Crystal  Symmetry  Case  Functional  Remark  Result  lab value
GaAl4P5  I-4  (100) surface, 8.7 Å film  PBEsol  doubtful: it includes the strain energy of another functional's geometry  surface energy σ 1.57 J/m2  -
ordered Hf0.5Zr0.5S2 (100)  I-4m2  film 10.1 angstroms in thickness  r2SCAN  -  mean distance to the closest neighbouring atom 2.433 Å; extent of the slab's atomic coordinates along the surface normal 8.233 Å; minimum nearest-neighbour distance 2.349 Å  -
HfN  P63/mmc  (10-10) surface, 5.4 Å film  PBEsol  -  surface energy σ 2.29 J/m2  -
SnSSe  P3m1  neutral S vacancy defect (site 2 of 2), relative to the pure elements, supercell of 24 atoms  PBE+D3  doubtful: it includes the strain energy of another functional's geometry  E_form 1.54 eV  -
ordered SrSe0.5S0.5 (110)  P4/mmm  film 15.5 angstroms in thickness  PBE+D3(BJ)  doubtful: it includes the strain energy of another functional's geometry  surface energy σ 0.54 J/m2  -
Sn3Si3N8  P-6  In substituting for Si, 1 in 6  PBEsol  doubtful  cell spin magnetic moment 1 μB  -
CoNiSi4 (001)  C2/m  film 12.9 angstroms in thickness  PBEsol  -  WF 5.05 eV  -
tin disulfide  Fd-3m  -  PBE  -  a 10.55 Å  -
AlGaN2  Cm  -  PW91  doubtful: it includes the strain energy of another functional's geometry  formation energy -0.92 eV/atom  -
CdZnSeTe  R3m  (11-20) surface, 8.4 Å film  LDA  -  EA 4.13 eV  -
MgZnO2  R3m  -  SevenNet-l3i5 (machine-learned potential)  -  G_VRH 42.43 GPa; Young's modulus (Voigt–Reuss–Hill average) 114.0 GPa; elastic tensor component C11 199.1 GPa; elastic tensor component C12 92.61 GPa; elastic tensor component C13 74.79 GPa; elastic tensor component C33 211.1 GPa  -
AlIn3NSb3  R3m  Se substituting for N, under +1.2% of biaxial strain in the (0001) plane (on the ordered crystal's own axes), 1 in 4  PBEsol  -  ΔE_sub -1.95 eV  -
NbSn3S8  P-3m1  freestanding sheet, number of layers: 2  r²SCAN+rVV10  doubtful: the cells may differ in a second way, such as a distortion that only some of them made, so their differences needn't come from the stated change  WF 5.86 eV  -
hexagonal perovskite rubidium nickel chloride  -  neutral Rb vacancy defect, 30-site supercell  PBE  -  mean outward relaxation of the nearest neighbours around the defect 0.045 Å; max. displacement of host atoms 0.082 Å  -
LiMg3Ag4  Im-3m  neutral Mg vacancy defect, relative to the pure elements, supercell of 32 atoms  PBE  doubtful  E_form 1.42 eV  -
NaLiGaH2  I4mm  Zn replacing Ga, sublattice concentration 1/5  LDA  -  electronic DOS in a window of about ±0.4 eV centered on the Fermi energy 0.117 states/eV per atom  -
TaMn  Cmmm  -  PBE  -  electronic DOS in a window of about ±0.2 eV centered on the Fermi energy 0.990 states/eV per atom; average Fermi velocity 4.064 10⁵ m/s; spin polarization near EF 35.95 %; maximum local spin moment 0.801 μB  -
δ-gallium selenide  -  freestanding sheet, number of layers: 3  PBE+D3(BJ)  -  VBM depth below vacuum 5.30 eV  GaSe (P-6m2): ionisation energy = 5.4 eV (ultraviolet photoemission in ultrahigh vacuum)
zirconia  -  (100)-oriented slab, slab thickness of about 9 Å  LAK  -  calculated band gap Eg 3.36 eV  -
BeCdHg2Zn4Se4Te4  Fmm2  -  PET-OMat-S+D3(BJ) (machine-learned potential)  -  V/N 26.7 Å3/atom  -
wurtzite aluminum phosphide (10-10)  P63mc  film 10.1 angstroms in thickness  PBE0@PBE  -  calculated smallest direct gap 3.397 eV  bulk AlP (zincblende, F-43m): smallest direct gap = 3.63 eV (4 K, optical)
wurtzite indium phosphide (10-10)  -  film 10.8 angstroms in thickness  PBEsol+D3  doubtful: it includes the strain energy of another functional's geometry  surface energy σ 0.72 J/m2  InP (F-43m): surface energy = 0.86 J/m² (single crystal, (110) face, indentation bend fracture)
BaSr2Hf3O9  P4/mmm  P replacing O (site 2 of 4), sublattice concentration 1/18  SevenNet-l3i5+D3(BJ) (machine-learned potential)  -  ΔE_sub 6.89 eV  -
rock-salt rubidium fluoride (001)  Fm-3m  film 17.2 angstroms in thickness  AM05  -  VBM depth below vacuum 5.35 eV  -
B19 TiAu (110)  Pmma  film 3.6 angstroms in thickness  RPBE  -  WF 3.73 eV  -
BaSrBi  I4/mmm  (100) surface, 10.2 Å film  PBEsol  -  WF 2.37 eV  -
GaAlB2N4  Cm  -  PBEsol  -  harmonic mean of the directional hole effective masses 0.689 mₑ; G_VRH 164.5 GPa; Young's modulus (Voigt–Reuss–Hill average) 407.5 GPa  -
thorium silicate  -  (110)-oriented slab, ~13 Å thick, outermost O replaced by S  r2SCAN  -  EA 3.67 eV  -
2H-tungsten diselenide  P63/mmc  -  r²SCAN+rVV10  -  a 3.300 Å; unit-cell edge length c 13.15 Å  a = 3.286 Å (2H)
Bi4S4ICl3  Pm  -  r²SCAN+D3(BJ)  -  V/N 27.2 Å3/atom  -
Tl2InSbS4  I-42m  -  AM05  -  formation energy -0.16 eV/atom  -
WVSe2Te2  P-6m2  neutral Se self-interstitial, 24-site supercell  optB88-vdW  -  electronic DOS in a window of about ±0.4 eV centered on the Fermi energy 0.417 states/eV per atom; spin polarization near EF -8.94 %; cell spin magnetic moment 1.079 μB; maximum local spin moment 0.506 μB  -